Task: estimate the AM05 result for A15 Nb3Si [Pm-3n].
Answer: V/N 16.1 Å3/atom
Measurements on Nb3Si (Pm-3m) find a volume of 18.79 Å³/atom (diffraction).

Q: What does HISS give for Mg3PtAu2 [No. 123]?
A: The calculated Eg is 0.00 eV.

Task: estimate the PET-OMat-S+D3(BJ) (machine-learned potential) result for HgZn2S3 [No. 186] (remark: without LO-TO splitting).
Answer: maximum zone-center phonon frequency (no LO-TO splitting) 342 1/cm

Q: What does HISS give for Mg3Hf4Zr2 [No. 2] (1 GPa)?
A: The V/N is 22.8 Å3/atom.

Task: estimate the r²SCAN result for RhPt2Sn [No. 123] (uniaxial [110] strain of -1.2%).
Answer: electronic DOS in a window of about ±0.2 eV centered on the Fermi energy 0.635 states/eV per atom, mean Fermi velocity ⟨vF⟩ 3.066 10⁵ m/s, E_strain 2.101 meV/atom and uniaxial stress (+ tensile, − compressive) -3.606 GPa

Q: What does r²SCAN give for ThSi2-type yttrium disilicide [No. 141] (uniaxial [100] strain of +3%)?
A: The cell parameter along the c axis is 14.17 Å, the calculated density is 4.164 g cm⁻³, the average nearest-neighbor distance is 2.585 Å, the minimum distance from Si to its nearest neighbors is 2.340 Å, the longest center-to-vertex distance in the Si coordination polyhedron is 2.362 Å and the mean transverse normal strain is -1.193 %.
When unstrained YSi2 (alpha-ThSi2 type, I41/amd) is measured, a = 4.04, c = 13.42 Å. When unstrained YSi2 (tetragonal, I41/amd) is measured, the density is 4.39 g/cm³ (theoretical density).

Q: What does HSE give for Ta2Cr [No. 129]?
A: The bulk elastic modulus is 214 GPa.

Task: estimate the PET-OMAD-S (machine-learned potential) result for Sr2ZnCd3Al2Si2 [No. 5].
Answer: enthalpy of formation -0.28 eV/atom

Q: What does GGA-PBEsol give for Zn5STe4 [No. 82] (remark: doubtful)?
A: The static relative permittivity is 11.3.

Task: estimate the GGA-PBEsol result for TiNbRu2 [No. 225] (remark: doubtful).
Answer: electronic DOS in a window of about ±0.2 eV centered on the Fermi energy 0.954 states/eV per atom

Q: What does r²SCAN give for Ba3Sc4O9 [No. 148]?
A: The lowest optical-branch frequency at the BZ center (negative for an imaginary mode) is 60.87 1/cm.

Q: What does HSE give for ZrV2C2 [No. 71]?
A: The lowest optical-branch frequency at the BZ center (negative for an imaginary mode) is 190.0 1/cm.

Q: What does r²SCAN+D3(BJ) give for WMoS3Se [No. 156] (uniaxial [0001] strain of +2.4%)?
A: The a is 3.199 Å, the cell parameter along the c axis is 12.82 Å, the calculated density is 6.650 g cm⁻³, the average nearest-neighbor distance is 2.427 Å, the minimum distance from Se to its nearest neighbors is 2.521 Å and the longest center-to-vertex distance in the Se coordination polyhedron is 2.521 Å.

Task: estimate the GGA-PBEsol result for HfZrO4 [Cmmm] (at 3 GPa) (remark: without LO-TO splitting).
Answer: maximum zone-center phonon frequency (no LO-TO splitting) 800 1/cm

Q: What does GGA-PBEsol give for SrNbNO2 [No. 108] (+1% strain along [110], no Poisson relaxation) (remark: without LO-TO splitting)?
A: The maximum zone-center phonon frequency (no LO-TO splitting) is 901 1/cm.

Q: What does r²SCAN give for B5P3Sb2 [R3m] (+1% biaxial strain in the (0001) plane)?
A: The a is 3.456 Å, the cell parameter along the c axis is 41.88 Å, the calculated density is 4.490 g cm⁻³, the average nearest-neighbor distance is 2.031 Å, the minimum distance from Sb to its nearest neighbors is 2.168 Å and the longest center-to-vertex distance in the Sb coordination polyhedron is 2.293 Å.